Measurements on LaGaO3 (R-3c) find a volume of 11.91 Å³/atom (diffraction). rhombohedral LaGaO3 was studied in PET-OMAD-S (machine-learned potential), where its mean atomic volume equals 11.9 Å^3/atom.
LaLuSi2O7 (C2) was studied in SevenNet-0 (machine-learned potential), where its mean atomic volume equals 13.7 Å^3/atom.
WGeC2 (P3m1) was studied in MACE-MPA-0 (machine-learned potential), where its mean atomic volume equals 12.3 Å^3/atom.
Experiment gives unstrained CaTiO3 (I4/mcm) a volume of 11.76 Å³/atom (298 K, diffraction). Within r2SCAN, tetragonal CaTiO3 (I4/mcm) (-1% uniaxial deformation along [110]) is found to have a mean atomic volume of 11.2 Å^3/atom.
Within PBEsol, BaPb2Zr3O9 (Amm2) (+1% uniaxial deformation along [100]) is found to have a mean atomic volume of 14.6 Å^3/atom.
Al3P2As (Imm2) was studied in GFN1-xTB (tight binding), where its mean atomic volume equals 21.4 Å^3/atom.
Within PET-OMat-S (machine-learned potential), MnZnS2 (Cm) (-2% biaxial strain parallel to (010)) is found to have a mean atomic volume of 20.7 Å^3/atom.
VWO4 (Cmmm) was studied in PBEsol (remark: not the ground state), where its mean atomic volume equals 10.4 Å^3/atom.
Fe2TaNbO8 (Imm2) was studied in PBEsol (remark: not the ground state), where its mean atomic volume equals 11.1 Å^3/atom.
As measured, NiSi (Pnma) has a volume of 12.15 Å³/atom (diffraction). CsCl-type NiSi was studied in GFN1-xTB (tight binding), where its mean atomic volume equals 13.0 Å^3/atom.
Within PBE+D3(BJ), AlB7P8 (Fmm2) is found to have a mean atomic volume of 16.1 Å^3/atom.
Ca3GeS (Imma) (-4.5% uniaxial deformation along [010]) was studied in LDA, where its mean atomic volume equals 26.4 Å^3/atom.
Within BLYP, ordered Ta0.5Nb0.5N (P3m1) (under an applied pressure of 10 GPa) is found to have a mean atomic volume of 13.1 Å^3/atom.
ordered Mg0.25Zn0.75O (P3m1) (+1.6% biaxial strain parallel to (0001)) was studied in PBEsol, where its mean atomic volume equals 12.0 Å^3/atom.
When NaNO3 (R-3c) at ambient pressure is measured, the volume is 12.28 Å³/atom (diffraction). Within PBE, soda niter (NaNO3) (under an applied pressure of 3 GPa) is found to have a mean atomic volume of 11.9 Å^3/atom.
Within PBEsol, ordered Al0.5Ga0.5P (P-4m2) (-1% biaxial strain parallel to (001)) is found to have a mean atomic volume of 20.1 Å^3/atom.
Within MACE-MPA-0 (machine-learned potential), La2CrVO6 (P4/mmm) is found to have a mean atomic volume of 12.3 Å^3/atom.
Within SevenNet-l3i5 (machine-learned potential), Hf2SnSiO8 (I-4m2) is found to have a mean atomic volume of 12.2 Å^3/atom.
Within PBEsol, YAl2InN4 (I-4m2) is found to have a mean atomic volume of 11.1 Å^3/atom.
Within SevenNet-0 (machine-learned potential), CoNiCu (P3m1) is found to have a mean atomic volume of 11.3 Å^3/atom.
Within PBE, TiNbSi4 (F222) (+1.6% uniaxial deformation along [100]) is found to have a mean atomic volume of 14.6 Å^3/atom.
Experiment gives unstrained TiS2 (P-3m1) a volume of 19.14 Å³/atom (diffraction). 1T-TiS2 (+1% biaxial strain parallel to (0001)) was studied in LDA, where its mean atomic volume equals 17.6 Å^3/atom.
Mn3Co (P4/mmm) was studied in vdW-DF-C09 (remark: doubtful), where its mean atomic volume equals 11.1 Å^3/atom.
CrMnSe2 (Imm2) was studied in MACE-MPA-0 (machine-learned potential), where its mean atomic volume equals 19.4 Å^3/atom.
Sn3Si3C4Ge2 (P3m1) (under an applied pressure of 10 GPa) was studied in PBE, where its mean atomic volume equals 15.3 Å^3/atom.
Within PET-OMat-S+D3(BJ) (machine-learned potential), W4SSe6Te (Cm) is found to have a mean atomic volume of 20.3 Å^3/atom.
When H2O (I41/amd) is measured, the volume is 6.20 Å³/atom (diffraction). Within r2SCAN+D3(BJ), H2O (I4_1/amd) is found to have a mean atomic volume of 5.9 Å^3/atom.
ZrSi2O6 (C222) (under an applied pressure of 2 GPa) was studied in r2SCAN, where its mean atomic volume equals 16.7 Å^3/atom.
SrNi2Ge2 (I4/mmm) (under an applied pressure of 3 GPa) was studied in SevenNet-0 (machine-learned potential), where its mean atomic volume equals 17.3 Å^3/atom.
Ta2N (P-3m1) was studied in r2SCAN, where its mean atomic volume equals 13.4 Å^3/atom.
When unstrained CsBiF6 (R-3) is measured, the volume is 18.78 Å³/atom (diffraction). CsBiF6 (R-3) (-0.5% biaxial strain parallel to (0001)) was studied in PET-OMat-S (machine-learned potential), where its mean atomic volume equals 20.9 Å^3/atom.
Zn3Sb2O8 (P21/c) was studied in revPBE+D3(BJ), where its mean atomic volume equals 13.4 Å^3/atom.